{"compound": "Li4Co4RuSi", "space_group": "#10", "method": "GGA-PBEsol", "computed electronic band gap [eV]": 0.00}
{"compound": "ScMoSbO6", "space_group": "#4", "method": "r²SCAN+rVV10", "mass density [g/cm^3]": 5.76, "ΔE vs. competing phases [meV atom⁻¹]": 4, "E_coh per atom [eV per atom]": 5.81, "density of states at the Fermi energy [per eV per atom]": 0.07}
{"compound": "Zn4Ge4SbAs7", "space_group": "F-43m", "method": "r²SCAN", "computed electronic band gap [eV]": 0.00}
{"compound": "VAs2O5", "space_group": "#36", "method": "r²SCAN+U", "volume per atom [Å³/atom]": 14.7}
{"compound": "MnAl2Sn", "space_group": "#129", "method": "r²SCAN", "maximum atomic magnetic moment μ_max [Bohr magnetons]": 3.31, "magnetisation μ_0M [T]": 0.00, "absolute spin polarisation at the Fermi level [%]": 0.00, "energy of the lowest non-ferromagnetic order relative to the ferromagnetic state [meV per magnetic atom]": -91}
{"compound": "2H-SiC", "space_group": "P63mc", "method": "r²SCAN", "volume per atom [Å³/atom]": 10.3, "expt.": "volume 10.34 Å³/atom (diffraction)"}
{"compound": "Na4NbO5", "space_group": "P-1", "system": "start: HSE06", "method": "spin-polarised G0W0 from HSE06", "energy of the lowest unoccupied d state relative to the CBM (G0W0 on HSE06) [eV]": 3.50}
{"compound": "Mn(NH2)2", "space_group": "#137", "method": "r²SCAN+rVV10", "computed electronic band gap [eV]": 2.04}
{"compound": "LaCuZrN2", "space_group": "#11", "method": "the learned potential PET-MAD, at its own relaxed structure and not DFT's", "V_0 (MLIP-relaxed structure) [Å³/atom]": 14.19, "E_f (MLIP energies, MLIP-relaxed geometries) [eV per atom]": -1.351, "formation energy with respect to competing phases, with relaxations and energies from the same ML interatomic potential [meV atom⁻¹]": 80}
{"compound": "Ca2Sb2O7", "space_group": "Imma", "method": "r²SCAN", "magnetic moment per atom [μB/atom]": 0.00}
{"compound": "CaGe2Bi2", "space_group": "#2", "method": "r²SCAN", "mass density [g/cm^3]": 7.12, "ΔE vs. competing phases [meV atom⁻¹]": 52, "E_coh per atom [eV per atom]": 3.21, "density of states at the Fermi energy [per eV per atom]": 0.18}
{"compound": "Fe6CoIrPt", "space_group": "#164", "system": "(11-20) surface plane", "method": "r²SCAN", "surface formation energy [J m⁻²]": 2.34}